Lattice constant a: theory against experiment

LaH3O3 (P63/m). Calculations give 6.38 Å with DFT-LDA. Measurements give 6.52 Å (hexagonal), 6.542 Å (powder XRD) and 6.528 Å (hexagonal, X-ray diffraction).

ThCr2Si2-type LuIr2Si2 (I4/mmm). Calculations give 4.022 Å with DFT (PBEsol). Experiment gives 4.031 Å (powder X-ray diffraction of crushed crystals).

high quartz (SiO2). Calculations give 5.026 Å with DFT-LDA, 5.107 Å with DFT (PBE), 5.062 Å with DFT (r2SCAN) and 5.086 Å with DFT (PBEsol). In the lab it is 5.01 Å (high quartz (hexagonal), high-temperature form), 4.999 Å (β-quartz) and 4.99 Å (β-quartz, high-temperature form).

KRhF6 (R-3). Calculations give 7.41 Å with DFT (r2SCAN). In the lab it is 7.406 Å (single crystal, 158 K, single-crystal XRD).

NaBa3IrO6 (R-3c). Calculations give 10.15 Å with DFT (r2SCAN). In the lab it is 10.128 Å (K4CdCl6 type) and 10.128 Å (single crystal, single-crystal X-ray diffraction).

SrMnSn (P4/nmm). Calculations give 4.677 Å with DFT (r2SCAN) and 4.653 Å with r2SCAN+rVV10. In the lab it is 4.659 Å (diffraction) and 4.65 Å (diffraction).

B2 VTc. Calculations give 3.006 Å with DFT (r2SCAN). Measurements give 3.025 Å (diffraction) and 3.02 Å (diffraction).

Li2MgTl (Fm-3m). Calculations give 6.668 Å with DFT (PBEsol). Measurements give 6.803 Å (diffraction).